First-principles data

Calculations on Ca4CCl4 (I4/mmm) with PBE0@PBE yield a calculated smallest direct gap of 2.373 eV.
Calculations on CuCl2 (Fm-3m) with PBEsol+D3(BJ) yield a volume of 17.8 Å³ per atom. When CuCl2 (C2/m) is measured, the volume is 21.92 Å³/atom (diffraction).
With r2SCAN, we obtain for rhodochrosite (MnCO3) (R-3c) (biaxial ε_∥ = +1%, (10-10) plane) a calculated band gap of 3.44 eV.
Calculations on Rb2ScAgCl6 (P4/mmm) (+1% uniaxial deformation along [110]) with PBEsol (remark: doubtful) yield a mean electron effective mass of 3.57 electron masses.
Calculations on Sr3Sn2Te7 (I4/mmm) (at 2 GPa) with r2SCAN yield a calculated band gap of 0.00 eV.
With PBE, we obtain for CuIn2GeO6 (P-6m2) (at 16 GPa) (remark: doubtful) a lattice constant a of 3.370 Å and a mean distance from the Cu site to its 3 nearest neighbours of 1.939 Å.
Calculations on TiSiC2 (P3m1) with LAK yield a hole mass (harmonic mean over directions) of 0.664 m_e.
Calculations on ordered Cd0.5Zn0.5Te (P3m1) (at p = 3 GPa) with PBEsol yield a lowest optical phonon at the zone centre (negative if imaginary) of 26.37 cm⁻¹.